r²SCAN+rVV10 predicts that a (210)-oriented surface of GaSb₁₅Br₄₈ (space group Cm, no. 8) has a surface energy of 0.15 J/m².
RPBE predicts that the (001) surface of Sr3Pd2Au3 (space group Cmcm) (remark: relaxed again to a volume 8% larger than its try's) has an adsorption energy of CO by RPBE of -0.50 eV.
DFT-r2SCAN predicts that CaAgSb (space group Pnma) has a formation energy of -0.80 eV per atom.
DFT-r2SCAN gives intermetallic Fe₂Ni₃ (space group C2/m, no. 12) a net magnetic moment of 1.59 μB per atom. As measured, Fe0.4Ni0.6 (alloy, Fm-3m) has a saturation moment per atom of 1.45 μB.
r²SCAN, against HSE06's band edges predicts that Fe in an interstitial position (Feᵢ) in Hf₇SiO₁₆ (space group P1, no. 1) has a defect's donor level, below the conduction-band bottom of 1.66 eV, a defect's acceptor level, above the valence-band top of 5.16 eV and a defect's deepest level, from the nearer band edge of 2.69 eV.
DFT-r2SCAN predicts that NiIrP (nickel iridium phosphide) (space group F4̄3m, no. 216) has a formation energy of -0.52 eV per atom.
r²SCAN0 predicts that HfO₂ (hafnium oxide) (space group P4̄3m, no. 215) (non-spin-polarized) has a volume of 10.8 Å³ per atom. Measurements on HfO2 (P21/c) find a volume of 11.53 Å³/atom (diffraction).
DFT-r2SCAN predicts that the (331) surface of Li2AuSn (space group F-43m) has a surface energy of 0.74 J/m².
r²SCAN+rVV10 gives Gd2AsI2 (space group P-3m1) a bulk modulus of 30 GPa.
DFT-r2SCAN predicts that TlZn₃GaO₆ (thallium zinc gallium oxide) (space group R3m, no. 160) has a volume of 12.1 Å³ per atom.
DFT-r2SCAN predicts that Ac₆IrO₁₂ (actinium iridium oxide) (space group R3̄, no. 148) has an elongation of the equilibrium shape of 1, a flatness of the equilibrium shape of 1.01, a share of the equilibrium shape on its main form of face of 67 %, a mean surface energy of the equilibrium shape of 0.724 J/m², a formation energy of a 5 nm particle of -2.950 eV per atom and a sphericity of the equilibrium shape of 0.86.
DFT-r2SCAN predicts that Na₃AgSe₂ (sodium silver selenide) (space group Ibam, no. 72) has an electronic permittivity by r2SCAN of 4.09.
DFT-HSE06 predicts that Mg₂GaSbN₄ (space group Pc, no. 7) has a formation energy of -0.45 eV per atom.
a hybrid's calculation of manganese's light (HSE06 ΔSCF on r²SCAN+U's structure, scaled to measurement) predicts that rock-salt MgSe (space group Fm-3m) has an energy of Mn²⁺'s emission of 1.904 eV.
DFT-r2SCAN predicts that a (010)-oriented surface of HfGaGe (hafnium gallium germanide) (space group Cmcm, no. 63) (remark: on (010), next to Ge and Hf) has an energy of H2's fragments side by side in r2SCAN of 0.60 eV.
DFT-HSE06 gives La₂CoMn₆Rh₇O₂₄ (space group R3̄, no. 148) a largest atomic moment of 3.32 μB, a magnetisation of 0.00 T and a lead of parallel spins over the best other order of -12 meV per magnetic atom.
DFT-r2SCAN gives a (010)-oriented surface of Ba₆La₂Ga₄O₁₅ (barium lanthanum gallium oxide) (space group Cc, no. 9) a surface energy of 1.02 J/m².
DFT-r2SCAN gives Sc3PbC (space group Pm-3m) a net magnetic moment of 0.00 μB per atom.
DFT-r2SCAN gives Ti₂NbC₃ (titanium niobium carbide) (space group Pnma, no. 62) a surface energy of the lowest termination of the easiest face at the C-rich limit of 1.61 J/m² and a work function of the lowest termination of the easiest face at the C-rich limit of 3.90 eV.
DFT-r2SCAN predicts that L21 Fe₂NbGa has a density of 8.42 g/cm³, an energy above competing phases of 91 meV/atom, a cohesive energy of 4.79 eV/atom and a states at Fermi level of 0.39 per eV per atom.
DFT-r2SCAN gives a (011)-oriented surface of BaAgScTe₃ (barium silver scandium telluride) (space group Cmcm, no. 63) a surface energy of 0.36 J/m².
DFT-r2SCAN gives the (331) surface of VW3 (space group Fm-3m) a work function of 4.46 eV.
r²SCAN+rVV10 predicts that BaCeI6 (space group P-31c) has a density of 4.55 g/cm³, an energy above competing phases of 102 meV/atom and a cohesive energy of 3.43 eV/atom.
r²SCAN+rVV10 gives HfTi4N4 (space group I4/m) a bulk modulus of 251 GPa.